Within DFT-r2SCAN, AlInNSb (No. 160) (using the InGaNSb cell parameters) is found to have a density of states N(E) averaged over approximately EF ± 0.2 eV of 0.172 states/eV per atom.

LaCuS2 (R-3m) was studied in DFT-PBEsol (remark: without LO-TO splitting), where its highest Γ-point phonon frequency equals 423 1/cm.

In experiments on unstrained BaSe (NaCl structure, Fm-3m), the band gap is 3.42 eV (2 K, indirect, X-Gamma). rock-salt BaSe (Fm-3m) (-1% biaxial strain in the (001) plane) was studied in r²SCAN+D4, where its theoretical band-gap energy equals 2.33 eV.

ordered Sc₀.₅In₀.₅N (No. 122) was studied in DFT-PBEsol (remark: doubtful), where its κL along the c axis at 300 K equals 34.05 W m-1 K-1.

Within DFT-PBE, Al₂GaP₂As (No. 119) (remark: without LO-TO splitting) is found to have a highest Γ-point phonon frequency of 429 1/cm.

Measurements on CsCdBr3 (Pm-3m) find a = 5.33 Å (diffraction). Measurements on CsCdBr3 (hexagonal, P63/mmc) find a density of 4.77 g/cm³. Within DFT-r2SCAN, cubic perovskite cesium cadmium bromide is found to have a calculated density of 4.713 g/cm3, a mean distance to the closest neighbouring atom of 3.004 Å, a lattice parameter a of 5.549 Å and a mean bond length between the Br site and its 2 nearest neighbours of 2.775 Å.

Within DFT-PBEsol, WTiN₂ (No. 187) (using the HfWN₂ cell parameters) is found to have a theoretical band-gap energy of 0.00 eV.

sinoite (disilicon dinitride oxide) was studied in DFT-PBEsol, where its θD from elastic constants equals 830.7 K.

GaHf₂ (No. 140) was studied in DFT (LDA), where its heat of formation equals -0.43 eV atom⁻¹.

Experimentally, PtZn (P4/mmm) has a volume of 14.40 Å³/atom (diffraction). L10 PtZn (P4/mmm) was studied in PET-OMAD-S (machine-learned potential), where its V/N equals 13.9 Å³/atom.

Experimentally, AgSc (Pm-3m) has a volume of 19.86 Å³/atom (diffraction). B2 AgSc (No. 221) was studied in DFT-PBEsol, where its V/N equals 19.3 Å³/atom.

Measurements on unstrained Cu (Fm-3m) find a plasma energy of 9.3 eV (bulk, Drude parameter), a plasma energy of 8.8 eV (Drude fit to optical data) and a plasma energy of 9.3 eV (bulk). Cu (Fm-3m) (+1.6% biaxial strain in the (001) plane) was studied in DFT-PBEsol, where its density of states N(E) averaged over approximately EF ± 0.2 eV equals 0.299 states/eV per atom, its avg. Fermi velocity vF equals 10.84 10⁵ m/s, its intraband plasma frequency ωp (isotropic average) equals 9.041 eV, its Drude ħω_p (ab-plane component) equals 9.050 eV, its ħω_p,c equals 9.023 eV and its bulk resistivity × MFP, directional mean equals 6.569 10⁻¹⁶ Ω m².